Simulation summary

Formula & Symmetry & System & Method & Remark & Result & observed \\
\hline
Lu$_{2}$NO$_{2}$Cl$_{5}$ & No. 1 & - & rev-vdW-DF2 & - & mass per unit volume 3.95 g/cm3; energy above the lowest-energy combination of other phases 91 meV atom⁻¹ & - \\
Be$_{2}$SrGe$_{2}$ & No. 129 & - & r2SCAN meta-GGA & - & computed energy band gap 0.00 eV & - \\
PtP$_{2}$H$_{2}$ & No. 164 & - & r2SCAN+rVV10 & - & ΔH$_{f}$ -0.23 eV atom⁻¹ & - \\
MgCoGe & Pnma & - & r2SCAN meta-GGA & - & net transport spin polarization along the majority-spin direction 0.0 %; minimum directional plasma frequency 2.79 eV; largest principal plasma frequency 4.22 eV; product of bulk resistivity and electron mean free path 15.3 10⁻¹⁶ Ω m²; resistivity–mean free path product along the most favorable axis 10.0 10⁻¹⁶ Ω m²; resistivity–mean free path product along the least favorable axis 21.7 10⁻¹⁶ Ω m² & - \\
TaCuLa$_{2}$N$_{4}$ & No. 123 & - & HSE06 hybrid DFT & - & computed smallest direct band-gap energy E$_{g}$,dir 0.66 eV; computed band gap with SOC 0.56 eV & - \\
SrMg2SiH2 & P-3m1 & - & r2SCAN meta-GGA & - & ΔH$_{f}$ -0.41 eV atom⁻¹ & - \\
SnLi & No. 123 & - & DFT (PBEsol) & - & electron-phonon resistivity at 300 K along the direction of highest conductivity 6.45 μΩ·cm; resistivity anisotropy ρ$_{max}$/ρ$_{min}$ 2.13; phonon contribution to the electrical resistivity at 77 K (Ziman formula) 1.47 μΩ·cm; temperature coefficient of the phonon-limited resistivity at 300 K 0.354 % per K; τ$_{Drude}$(300 K) 8.1 fs; plasma frequency (PBEsol) 8.78 eV & - \\
B2 KBr & - & - & HSE06 hybrid DFT & - & computed smallest direct band-gap energy E$_{g}$,dir 5.63 eV & KBr (rock-salt, Fm-3m): band gap 7.5 eV (approximate) \\
Ba$_{3}$GeO & No. 167 & - & HSE06 hybrid DFT & - & computed smallest direct band-gap energy E$_{g}$,dir 0.42 eV & Ba3GeO (Pnma): optical gap 0.58 eV (at an unstated temperature, by diffuse reflectance, on a polycrystal) \\
AgCuNa$_{4}$Sb$_{2}$ & No. 38 & - & r2SCAN+rVV10 & - & largest principal effective mass of holes 1.21 m_e; separation ΔE between the top valence band and the next lower band at the hole band edge 0.48 eV; minimum interband spacing to the next-higher band over near-edge electron states 0.05 eV; minimum energy spacing between the highest and second-highest valence bands near the band edge 0.18 eV; average effective mass of the heavier carrier 0.56 m_e; contrast in directionality between electrons and holes 9.5 & - \\
Hg$_{7}$Te$_{6}$I$_{2}$ & No. 44 & - & HSE06 with spin-orbit coupling & - & CBM Rashba splitting coefficient calculated with HSE06 0.26 eV Å; fraction of the CBM spin texture along a single axis (HSE06) 75 %; HSE06 overall share of conduction-band-edge spins along a single axis 75 %; valley splitting Δ$_{v}$ of the valence band edge at the HSE06 level 0.000 meV; direct–fundamental bandgap difference ΔE$_{g}$ in HSE06 with SOC 0.00 eV & - \\
ScCuTe$_{2}$ & No. 156 & temperature: 600, bands: hse06 & Boltzmann transport with scattering in proportion to the density of states (r2SCAN's bands fitted to HSE06's, with spin-orbit coupling) & - & thermopower of the undoped material at 600 K with DOS-proportional scattering 457 μV/K & - \\
Al$_{2}$AcLaO$_{6}$ & No. 225 & temperature: 300, grain: 20 & r2SCAN meta-GGA & - & lattice thermal conductivity along the most conductive direction at 300 K (BTE, r2SCAN) 9.37 W m⁻¹ K⁻¹; average lattice thermal conductivity κ$_{L}$ at 300 K without isotope scattering (Boltzmann transport equation, r2SCAN) 9.42 W m⁻¹ K⁻¹; 4ph scattering rate Γ$_{4ph}$ normalised by the total rate for heat-carrying modes at 300 K (BTE with r2SCAN force constants) 16 %; MFP below which phonons contribute 50% of κ$_{lat}$ at 300 K (r²SCAN, BTE) 4.8 nm & - \\
Pd$_{3}$K$_{2}$O$_{4}$ & No. 166 & - & DFT (PBEsol) & without LO-TO splitting & highest Γ-point phonon frequency 569 cm⁻¹ & - \\
Ag7Sn & P-6m2 & - & r2SCAN, Reuss's bound at 300 K & - & r2SCAN Reuss-averaged bulk modulus at 300 K 86.2 GPa & - \\
BaLi$_{2}$SiS$_{4}$ & No. 121 & - & r2SCAN meta-GGA & - & total magnetic moment per atom 0.00 μB/atom & - \\
LaH3 & Fm-3m & - & r2SCAN meta-GGA & - & ΔH$_{f}$ -0.68 eV atom⁻¹ & - \\
SnAuLi & No. 216 & - & r2SCAN meta-GGA & - & volume 21.1 Å³ per atom & SnAuLi (P63/mmc): volume 19.01 Å³/atom (diffraction) \\
Th$_{4}$Si$_{3}$Te$_{2}$ & No. 164 & - & r2SCAN meta-GGA & - & mass per unit volume 8.54 g/cm3; energy above the lowest-energy combination of other phases 6 meV atom⁻¹; cohesive energy 5.75 eV atom⁻¹; total density of states (TDOS) at E$_{F}$ 0.43 per eV per atom & - \\
AlLuF$_{6}$ & No. 29 & - & r2SCAN meta-GGA & - & volume 14.1 Å³ per atom & - \\
InBaGeH & No. 156 & - & r2SCAN meta-GGA & - & mass per unit volume 5.65 g/cm3; energy above the lowest-energy combination of other phases -31 meV atom⁻¹; cohesive energy 3.24 eV atom⁻¹ & - \\
antifluorite Na$_{2}$O & - & - & evGW0 & - & computed energy band gap 4.43 eV & - \\
B2O3 & P3121 & - & r2SCAN meta-GGA & - & computed energy band gap 8.34 eV & B2O3 (phase not stated): band gap 9.0 eV \\
Ni$_{3}$LiO$_{4}$ & No. 12 & - & r2SCAN+U & - & volume 8.8 Å³ per atom & - \\